RbF (rubidium fluoride) (I41/amd); r2SCAN+rVV10; formation energy -2.8 eV per atom [experiment: RbF (Fm-3m): formation enthalpy -2.846 eV/atom (298 K, thermochemical table)]
V2FeIr (Immm); r²SCAN; formation energy -0.3 eV per atom
MoAl2O5 (C2/c); r²SCAN; formation energy -2.8 eV per atom
Au5Pd3 (P-6m2); r²SCAN; formation energy -0.1 eV per atom
Al2Ir2Ba (I4/mmm); r²SCAN; formation energy -0.6 eV per atom
Cu2KCl4F (P-1); r²SCAN; formation energy -1.3 eV per atom
GeS4 (P21/c), NM calculation; r2SCAN+rVV10; formation energy -0.2 eV per atom
HfTa2 (I4/mmm); r²SCAN; formation energy 0.1 eV per atom